First-principles data

cubic ordered Ba0.75Sr0.25O (Pm-3m), [110], [001] shear strain component = +1.5%
functional: hybrid DFT (HSE06)
calculated E_gap: 3.45 eV

tetragonal O (P42/mnm), at p = 3 GPa
functional: GW (G0W0@HSE06)
calculated E_gap: 7.43 eV

tetragonal CaZn4O5 (I4/mmm)
functional: r2SCAN+D3(BJ)
calculated E_gap: 1.49 eV

orthorhombic ZrO2 (Pca21), [001], [010] shear strain component = +3.6%
functional: hybrid DFT (HSE06)
calculated E_gap: 5.45 eV
observed: unstrained ZrO2 (P21/c): band gap 5.5 eV

hexagonal LuLiO2 (P63/mmc)
functional: DD-r2SCANH+SOC
calculated E_gap: 5.89 eV

monoclinic ordered Al2Se1.5S1.5 (Cm), uniaxial strain ε = -1% along [001]
functional: evGW0@PBEsol
calculated E_gap: 2.49 eV

Au3AsSe4 (I-42m)
functional: DFT (r2SCAN)
calculated E_gap: 0.00 eV

orthorhombic ordered Mg0.5Cd0.5Te (Pmn21)
functional: RS-DDH
calculated E_gap: 2.50 eV